DFT results

We ran DFT-r2SCAN on Sc3MgAg4 in P4/mmm and found that its average volume per atom is 19.5 Å^3/atom.
When PmAg3Te3 in R-3 is calculated with r2SCAN+rVV10, the average volume per atom is 27.6 Å^3/atom.
As measured, Al4C3 (R-3m) has a volume of 11.42 Å³/atom (diffraction). We ran DFT-HSE06 on rhombohedral Al4C3 in R-3m and found that its average volume per atom is 11.4 Å^3/atom.
When half-Heusler LuPtSb is calculated with DFT-r2SCAN, the average volume per atom is 22.8 Å^3/atom.